Calculated properties

Q: What does DD-r2SCANH give for TaCdZnN3 [No. 12]?
A: The theoretical band gap is 2.21 eV.

Q: What does GGA-PBEsol give for MgPbS2 [C2/m]?
A: The theoretical band gap is 1.08 eV.

Task: estimate the HSEsol result for a nanosheet of TlOCl [No. 59] (2 layers thick).
Answer: theoretical band gap 2.07 eV

Task: estimate the HSE result for AlCuPd2(100) surface [No. 139] (d_slab = 6.0 Å).
Answer: theoretical band gap 0.00 eV

Q: What does DFT-LDA give for LaGe [No. 11]?
A: The theoretical band gap is 0.00 eV.
In experiments on LaGe (Pnma), the band gap is 0 eV (a metal, no gap).

Q: What does GGA-PBEsol give for CoRh(110) surface [No. 141] (d_slab = 10.2 Å)?
A: The theoretical band gap is 0.00 eV.

Q: What does vdW-DF2 give for CoLa2Ba(11-20) surface [No. 166] (d_slab = 4.0 Å)?
A: The theoretical band gap is 0.00 eV.

Q: What does SOGGA give for CoTiSr2Ba2O8 [No. 38]?
A: The theoretical band gap is 0.00 eV.

Task: estimate the HSE result for Ga3ZnPu2 [No. 166].
Answer: theoretical band gap 0.00 eV

Q: What does HSE give for the (110) surface of Pd3Te2 [Cmcm] (3.7 Å film)?
A: The theoretical band gap is 0.00 eV.

Q: What does r2SCAN+D3(BJ)+SOC give for ZnRbI3 [No. 12]?
A: The theoretical band gap is 3.42 eV.

Task: estimate the GGA-PBEsol result for InCu2SeS2(010) surface [No. 9] (d_slab = 5.8 Å).
Answer: theoretical band gap 0.00 eV

Q: What does HSE give for the (100) surface of HfVGa [P4/nmm] (9.2 Å film)?
A: The theoretical band gap is 0.00 eV.

Q: What does GGA-PBEsol give for Zn2Hg2MgTe5 [No. 119]?
A: The theoretical band gap is 0.34 eV.

Task: estimate the GGA-PBEsol result for TiAuAl [Cmcm].
Answer: theoretical band gap 0.00 eV

Task: estimate the HSE result for Cu5Pt2(001) surface [No. 15] (d_slab = 17.0 Å).
Answer: theoretical band gap 0.00 eV

Task: estimate the HSE result for a (100) slab of ordered Hg0.5Zn0.5Se (film thickness ca. 11 Å, Miller–Bravais indices {10-10} in the hexagonal parent, S substitution at the outermost Se positions).
Answer: theoretical band gap 1.86 eV

Q: What does r²SCAN give for TiGaAlO5 [No. 36]?
A: The theoretical band gap is 3.55 eV.

Q: What does HSE12s give for Ti3Ge(001) surface [No. 63] (d_slab = 9.1 Å)?
A: The theoretical band gap is 0.00 eV.

Task: estimate the GGA-PBEsol result for a (100) slab of Al2CaSe4 (thickness ≈ 7 Å, indices referred to the ordered cell, Te substituted for the outermost Se).
Answer: theoretical band gap 2.46 eV

Task: estimate the HSE result for the (11-20) surface of KIrF6 [R-3m] (11.4 Å film).
Answer: theoretical band gap 1.49 eV

Task: estimate the r2SCAN+D3(BJ)-ATM result for the (110) surface of ZrO2 [Pca21] (3.6 Å film).
Answer: theoretical band gap 3.88 eV
As measured, ZrO2 (phase not stated) has a band gap of 5.8 eV (gate oxide).

Task: estimate the HSE result for the (100) surface of Ta2Mo [C2/m] (4.0 Å film).
Answer: theoretical band gap 0.00 eV

Task: estimate the HSE12s result for NiAs-type NbS [No. 194].
Answer: theoretical band gap 0.00 eV

Q: What does HSE give for SnPd3(100) surface [No. 139] (d_slab = 4.1 Å)?
A: The theoretical band gap is 0.00 eV.

Task: estimate the HSE12 result for PtSc6Te2(10-10) surface [No. 189] (d_slab = 13.4 Å).
Answer: theoretical band gap 0.00 eV

Task: estimate the GGA-PBEsol result for Sn2Au(001) surface [No. 15] (d_slab = 4.3 Å).
Answer: theoretical band gap 0.00 eV
Measurements on bulk Sn2Au (Pbca) find a band gap of 0 eV (a metal, no gap).

Task: estimate the DFT-LDA result for the (100) surface of CuInTe2 [Pmn21] (8.8 Å film).
Answer: theoretical band gap 0.53 eV
When bulk CuInTe2 (I-42d) is measured, the band gap is 1.06 eV.

Task: estimate the HSE result for Sn4InCu2Au(11-20) surface [No. 164] (d_slab = 10.8 Å).
Answer: theoretical band gap 0.00 eV

Q: What does HSE give for the (100) surface of ZrAuCu [I4mm] (6.8 Å film)?
A: The theoretical band gap is 0.00 eV.

Task: estimate the HISS result for HgCdSSe(100) surface [No. 31] (d_slab = 4.2 Å).
Answer: theoretical band gap 3.00 eV

Q: What does HSE12s give for the (100) surface of Ca2Ir2In [P4/mbm] (6.9 Å film)?
A: The theoretical band gap is 0.00 eV.